DFT results

Crystal  Symmetry  Case  Theory  Remark  Result  lab value
Mg3P2  C2/m  -  HSE06  -  lattice parameter along the a axis 15.71 Å; lattice parameter b 3.987 Å; lattice constant c 9.672 Å; crystal density 2.256 g/cm^3; average nearest-neighbor distance 2.528 Å; conventional unit-cell parameter β 100.6 °  Mg3P2 (anti-Mn2O3 type, Ia-3): density = 2.06 g/cm³ (298 K)
monoclinic PdB2F8  C2/m, monoclinic  -  rev-vdW-DF2  doubtful  lattice parameter along the a axis 10.16 Å; lattice parameter b 6.086 Å  -
tetragonal CoAg2Cu2  I4/mmm, tetragonal  +1% biaxial strain in the (001) plane  PBEsol  -  lattice parameter along the a axis 2.752 Å; lattice constant c 17.61 Å; crystal density 10.00 g/cm^3; average nearest-neighbor distance 2.542 Å; shortest center-to-vertex distance in the Cu coordination polyhedron 2.446 Å; maximum first-shell bond length around copper 2.964 Å  -
stannite copper cadmium tin sulfide  -  -1% uniaxial strain along [110]  HSE06  -  lattice parameter along the a axis 5.589 Å; lattice constant c 10.99 Å; crystal density 4.708 g/cm^3; average nearest-neighbor distance 2.374 Å; shortest center-to-vertex distance in the Sn coordination polyhedron 2.413 Å; maximum first-shell bond length around tin 2.416 Å  unstrained Cu2CdSnS4 (stannite, I-42m): a = 5.586, c = 10.834 Å (300 K); unstrained Cu2CdSnS4 (tetragonal, I-42m): density = 4.75 g/cm³ (experimental)
monoclinic Lu2C2N4O  C2/c, monoclinic  -1.5% biaxial strain in the (001) plane  HSE06  -  lattice parameter along the a axis 12.46 Å; lattice parameter b 5.697 Å; lattice constant c 5.809 Å; crystal density 7.388 g/cm^3; average nearest-neighbor distance 1.562 Å; shortest center-to-vertex distance in the N coordination polyhedron 1.218 Å  -
B19 TiAu  -  at 10 GPa  PBEsol  -  lattice parameter along the a axis 4.536 Å; lattice parameter b 2.774 Å; lattice constant c 4.871 Å; crystal density 13.27 g/cm^3; average nearest-neighbor distance 2.749 Å; shortest center-to-vertex distance in the Ti coordination polyhedron 2.749 Å  TiAu (Pmma): a = 4.6, b = 2.93, c = 4.85 Å (powder, X-ray diffraction, on the paper's own axes)
cubic SrPtSn  P2_13, cubic  -  r2SCAN  -  lattice parameter along the a axis 6.992 Å; crystal density 7.802 g/cm^3; average nearest-neighbor distance 2.811 Å  -
orthorhombic S (sulfur)  Cmcm, orthorhombic  at 3 GPa  HSE06+D3  -  lattice parameter along the a axis 9.120 Å; lattice parameter b 4.939 Å; lattice constant c 3.759 Å; crystal density 2.515 g/cm^3; average nearest-neighbor distance 1.856 Å; shortest center-to-vertex distance in the S coordination polyhedron 1.856 Å  S (S8 molecular solid, Fddd) at ambient pressure: density = 2.07 g/cm³ (298 K)